Sc4In3N7 [No. 139] (I4/mmm order with 38% unlike pairs) was studied in HSE06, where its computed Eg (direct) equals 1.673 eV and its relative energy E_rel (reference: I4mm ordering) equals -2.363 meV per atom.
Within HSE06@PBE, antifluorite magnesium silicide is found to have a computed Eg (direct) of 2.551 eV. Experimentally, it has a smallest direct gap of 2.17 eV (roughly, at 77 K, by reflectivity).
In3PAsSb [No. 6] was studied in HSE06, where its computed Eg (direct) equals 0.164 eV.
Within HSE06+D3, C14H4S12 [No. 2] is found to have a computed Eg (direct) of 2.158 eV.
Within evGW0@PBEsol, Al3B3N3SbP2 [No. 157] (+1.5% biaxial strain in the (0001) plane, other dimensions held) is found to have a computed Eg (direct) of 1.329 eV and a median optical transition energy E_med of 6.447 eV.
Within HSE06, Cd2SiGeP3Sb [No. 1] is found to have a computed Eg (direct) of 1.394 eV.
Within HISS, C2H3P5O2 [No. 19] is found to have a computed Eg (direct) of 2.298 eV and a directional harmonic mean hole mass ⟨1/mh*⟩⁻¹ of 2.100 mₑ.
PbGeSeO6 [No. 149] (-1.5% uniaxial strain along [0001]) was studied in r2SCAN, where its computed Eg (direct) equals 2.487 eV.
C10H14O4Pt [No. 2] (at 2 GPa) was studied in DD-RSH-CAM, where its computed Eg (direct) equals 5.298 eV.
Within HSE06+D3(BJ), molybdenum hexafluoride (MoF6) [No. 62] is found to have a computed Eg (direct) of 5.788 eV.
CB4Cl6O [R3m] (+1.5% shear strain between [0001] and [11-20]) was studied in PBEsol+D3(BJ), where its computed Eg (direct) equals 4.082 eV.
Au2HgSiSSe3 [No. 8] was studied in r²SCAN-L, where its computed Eg (direct) equals 0.741 eV.
Within HSE06, PbIn2O4 [No. 227] (on the lattice of CaIn2O4) is found to have a computed Eg (direct) of 3.335 eV, a VRH shear modulus G of 21.56 GPa, a VRH Young's modulus of 62.10 GPa, a C11 of 199.8 GPa, a C12 of 160.3 GPa and a C44 of 22.85 GPa.
demicheleite-(Br) (bismuth sulfide bromide) [No. 62] (+1.2% biaxial strain in the (010) plane) was studied in HSE06@PBE, where its computed Eg (direct) equals 2.858 eV. In the lab, BiSBr (Pnma) shows a smallest direct gap of 2.03 eV (film, photothermal deflection spectroscopy).
Within PBEsol, Ga2STe2 [No. 44] is found to have a computed Eg (direct) of 1.384 eV.
Within r2SCAN, nitrogen (N) [No. 71] (at 3 GPa) is found to have a computed Eg (direct) of 7.696 eV. Experimentally, N2 (Pa-3) has an optical gap of 8.5 eV (film, 6 K, VUV absorption).
K2AuAgTe2 [No. 12] was studied in PBE0-1/3, where its computed Eg (direct) equals 3.221 eV and its median optical transition energy E_med equals 5.994 eV.
MgZn4Se4Te [No. 44] (-3.6% biaxial strain in the (001) plane, other dimensions held) was studied in HSE06, where its computed Eg (direct) equals 2.415 eV.
ordered Mg0.5Zn0.5Se [No. 160] was studied in HSE06, where its computed Eg (direct) equals 2.686 eV and its directional harmonic mean hole mass ⟨1/mh*⟩⁻¹ equals 0.420 mₑ.
Ba2NCl [No. 166] was studied in LDA, where its computed Eg (direct) equals 0.939 eV.
pyrochlore bismuth pyrostannate (+1% biaxial strain in the (110) plane) was studied in HLE16, where its computed Eg (direct) equals 3.806 eV.
Within HSE06, cesium dibromoiodide (CsIBr2) [No. 194] is found to have a computed Eg (direct) of 3.102 eV.
SiC2N4 [No. 224] (+3.6% biaxial strain in the (111) plane) was studied in evGW@r²SCAN (remark: doubtful: the step to a band edge, which was taken from another method's bands, may not hold here), where its computed Eg (direct) equals 7.290 eV.
aluminium sulfide (Al2S3) [No. 109] was studied in HSE06, where its computed Eg (direct) equals 4.263 eV, its VRH shear modulus G equals 21.36 GPa, its VRH Young's modulus equals 52.84 GPa, its C11 equals 84.35 GPa, its C12 equals 11.67 GPa and its C13 equals 13.51 GPa. Experiment gives Al2S3 (P61) a band gap of 4.1 eV.
InAl4As4Sb [No. 119] (on the lattice of GaAl4As4Sb) was studied in HSE06, where its computed Eg (direct) equals 1.699 eV.
C14H12N2O4 [P-1] was studied in HSE06+D3 (remark: doubtful: the cell may not be fully relaxed), where its computed Eg (direct) equals 4.214 eV and its directional harmonic mean hole mass ⟨1/mh*⟩⁻¹ equals 5.214 mₑ.
Within HSE06, BaSr4SnS6 [No. 12] is found to have a computed Eg (direct) of 3.019 eV and a median optical transition energy E_med of 6.168 eV.
C31H19N3 [No. 9] (-0.5% biaxial strain in the (001) plane) was studied in CAM-B3LYP, where its computed Eg (direct) equals 5.983 eV.
GaAl5As6 [No. 25] (at 1 GPa) was studied in HSE06, where its computed Eg (direct) equals 2.084 eV.
C38H52N2Te2 [No. 2] was studied in HISS, where its computed Eg (direct) equals 2.404 eV.
KRb5Cu2Br4 [C2/m] was studied in DD-PBE0+SOC, where its computed Eg (direct) equals 3.597 eV.
TiSn2PtSe8 [No. 10] (on the lattice of ZrSn2PtSe8) was studied in LDA (remark: doubtful: the gap is so narrow that the bands may be crossed or inverted), where its computed Eg (direct) equals 0.068 eV.